First-principles data

Task: estimate the r²SCAN result for B2SbAs (space group Cm) (+2% uniaxial strain along [100]).
Answer: volume 16.1 Å³ per atom

Task: estimate the r²SCAN result for AlIn3P2Sb2 (space group C2).
Answer: volume 28.7 Å³ per atom

Task: estimate the r²SCAN+D3(BJ) result for C7H8N4Te (space group P21).
Answer: volume 11.0 Å³ per atom

Q: What does PBEsol give for SbAsTe3 (space group P21/m)?
A: The volume is 30.8 Å³ per atom.

Q: What does PBEsol give for SnZnCu2S3Se (space group Cc) (+2% isotropic strain within the (001) plane)?
A: The volume is 20.7 Å³ per atom.

Task: estimate the r²SCAN result for gamma-tellurium dioxide.
Answer: volume 15.7 Å³ per atom
As measured, it has a volume of 15.23 Å³/atom (diffraction).

Q: What does SevenNet-0 (machine-learned potential) give for ScHfNO2 (space group Imma) (at 2.5 GPa)?
A: The volume is 12.1 Å³ per atom.

Task: estimate the HSE06+D3 result for CClN (space group Pmmn) (under an applied pressure of 1.5 GPa).
Answer: volume 18.4 Å³ per atom
In the lab, CClN (Pmmn) at ambient pressure shows a volume of 21.63 Å³/atom (diffraction).

Q: What does PBEsol give for TaRu2Al5 (space group I4/mmm) (at 6 GPa)?
A: The volume is 14.2 Å³ per atom.

Q: What does r²SCAN+rVV10 give for SnMo2ZrSe8 (space group P2/m) (under an applied pressure of 1 GPa)?
A: The volume is 22.6 Å³ per atom.

Task: estimate the OFR2 result for YCaB2Se6 (space group R-3).
Answer: volume 25.5 Å³ per atom

Q: What does PBEsol give for Co2Pt5Zr (space group I4/mmm) (ferromagnetic configuration)?
A: The volume is 14.5 Å³ per atom.

Task: estimate the PBEsol result for In2B2NAs3 (space group Amm2) (under an applied pressure of 6 GPa).
Answer: volume 16.1 Å³ per atom

Task: estimate the PET-OMat-S (machine-learned potential) result for Pd3Cr (space group I4/mmm) (under an applied pressure of 5 GPa).
Answer: volume 14.3 Å³ per atom

Task: estimate the PBEsol result for MgZn4O5 (space group Immm) (+2% biaxial strain in the (001) plane).
Answer: volume 9.9 Å³ per atom

Q: What does PBEsol give for Ti2VSi3C6 (space group P3m1) (under an applied pressure of 8 GPa)?
A: The volume is 10.9 Å³ per atom.

Task: estimate the PBEsol result for Mg6SSeTe4 (space group P3m1).
Answer: volume 30.1 Å³ per atom

Task: estimate the PET-MAD-S 1.6 (machine-learned potential) result for CuSn6Te2 (space group P-62m).
Answer: volume 27.4 Å³ per atom

Q: What does rev-vdW-DF2 give for HfVS3Te (space group P3m1) (+1.5% biaxial strain in the (0001) plane)?
A: The volume is 22.5 Å³ per atom.

Q: What does PBEsol give for Rh2O3(II)-type ferric oxide (remark: doubtful)?
A: The volume is 8.2 Å³ per atom.
When Fe2O3 (R-3c) is measured, the volume is 10.04 Å³/atom (diffraction).

Task: estimate the r²SCAN result for In2BAl5N8 (space group Cm).
Answer: volume 11.0 Å³ per atom

Q: What does PBEsol give for Zn3CoCa (space group Pm-3m)?
A: The volume is 18.6 Å³ per atom.

Task: estimate the PBEsol result for Al2CoPd6 (space group Fmmm).
Answer: volume 13.9 Å³ per atom

Q: What does PET-MAD-S 1.6 (machine-learned potential) give for MgCaRb2Sb2 (space group P-4m2)?
A: The volume is 37.2 Å³ per atom.